In experiments on HfTiO4 (orthorhombic alpha-PbO2 type, disordered, Pbcn), the formation enthalpy is -2034 kJ/mol (powder, 298 K, oxide-melt solution calorimetry with tabulated oxide enthalpies). Calculations on HfTiO4 (space group P-4m2) with PBEsol yield a formation energy of -3.3 eV per atom.